Simulation summary

Q: What does r²SCAN+rVV10 with independent particles and HSE06's gap give for Ra2MgCl6 (space group Fm-3m) (gap: HSE06, wavelength: 589, thickness: 500)?
A: The IPA optical dielectric constant is 3.27.

Task: estimate the DFT-r2SCAN result for K2SiP2 (space group Ibam, #72).
Answer: total magnetic moment per atom 0.0 μB per atom

Task: estimate the r²SCAN+rVV10 result for Lu2PbC (space group P63/mmc).
Answer: total magnetic moment per atom 0.0 μB per atom

Task: estimate the r²SCAN+rVV10 result for ScHgCsSe3 (space group Pnma, #62).
Answer: static dielectric constant 18

Q: What does DFT-r2SCAN give for TlAg2Ra (space group Pmma, #51)?
A: The ΔEf is -0.2 eV atom⁻¹.

Task: estimate the DFT-r2SCAN result for BeZrB (space group P-6m2, #187).
Answer: r2SCAN resistivity of a square wire of width 8 nm at room temperature 23.1 μΩ-cm

Task: estimate the r²SCAN, quasi-harmonic to first order result for NiTm2As2 (space group P63/mmc, #194).
Answer: r²SCAN orientation-averaged coefficient of linear thermal expansion at room temperature 7.4 ×10⁻⁶ K⁻¹, linear thermal expansivity α averaged from 300 K to 1000 K using the r2SCAN meta-GGA 7.8 ×10⁻⁶ K⁻¹, Grüneisen γ (300 K, r²SCAN) 1.15 and constant-volume thermal pressure coefficient at room temperature from the r2SCAN functional 2.33 MPa/K

Q: What does PBE0 give for aluminium vanadate (space group F-43m, #216)?
A: The ΔEf is -2.8 eV atom⁻¹.

Q: What does r²SCAN+rVV10, for the best-conducting or the mean polarisation give for SnIn4CdLu2 (space group I4/mmm, #139)?
A: The lowest plasmon energy (best-conducting or mean polarization) is 12.60 eV.

Q: What does r²SCAN+U+rVV10 give for KCrO2 (space group R-3m)?
A: The calculated Eg^dir is 3.40 eV.

Q: What does DFT-r2SCAN give for In2ZnSeS3 (space group P21/m, #11)?
A: The calculated band gap is 1.6 eV.

Q: What does r²SCAN+rVV10 give for Ca4O3 (space group R-3m, #166)?
A: The ΔEf is -2.7 eV atom⁻¹.

When NaNbO3 (Pbcm) is measured, the static permittivity is 600 (single crystal).
Q: What does DFT-r2SCAN give for rhombohedral sodium niobium oxide (space group R3c, #161)?
A: The static dielectric constant is 40.

Task: estimate the DFT-r2SCAN result for Sc2TiPt3 (space group Immm).
Answer: density ρ 11.39 g/cm³, energy relative to competing phases -11 meV/atom, cohesive energy (E_coh) 6.18 eV atom⁻¹ and DOS at EF 0.51 per eV per atom

Q: What does DFT-r2SCAN give for C15 Ir2Lu?
A: The density ρ is 17.88 g/cm³, the energy relative to competing phases is 22 meV/atom, the cohesive energy (E_coh) is 7.07 eV atom⁻¹ and the DOS at EF is 0.55 per eV per atom.

Task: estimate the DFT-r2SCAN result for SrIn6 (space group R-3m).
Answer: ΔEf -0.3 eV atom⁻¹

Q: What does DFT-r2SCAN give for sodium tetrahydrogallate (space group I41/a, #88)?
A: The total magnetic moment per atom is 0.0 μB per atom.

Task: estimate the DFT-r2SCAN result for In2TeS (space group R-3m).
Answer: energy width ΔE of the transparent range above the lowest plasmon resonance 0.00 eV, width of the hyperbolic energy window 0.00 eV, CIE 1976 a,b chroma 17, L* 64, red–green coordinate a* -8 and b* -15

In experiments on CuGaS0.5Se1.5 (alloy, I-42d), the band gap is 1.87 eV (experimental value quoted from Samanta).
Task: estimate the DFT-HSE06 result for Ga2Cu2Se3S (space group Pm, #6).
Answer: calculated band gap 1.2 eV

Q: What does DFT-r2SCAN give for MgLiF3 (space group R3c, #161) (remark: without LO-TO splitting)?
A: The ω_max(Γ) is 484 1/cm.

Task: estimate the phonons alone in PBEsol, at 300 K result for Rh2ThGe2 (space group I4/mmm, #139).
Answer: electron mean free path at room temperature 5.9 nm

In the lab, Pb2Rh (I4/mcm) shows a superconducting temperature of 2.66 K (C16).
Task: estimate the anisotropic Eliashberg theory in PBEsol result for Pb2Rh (space group I4/mcm, #140).
Answer: Tc obtained by solving the anisotropic Eliashberg equations 0.9 K

Task: estimate the DFT-r2SCAN result for Hf3HF11 (space group Ibam).
Answer: calculated band gap 2.3 eV

Q: What does DFT-r2SCAN give for Ca2Nb3O6I (space group P-3c1)?
A: The cell volume per atom is 18 A^3/atom.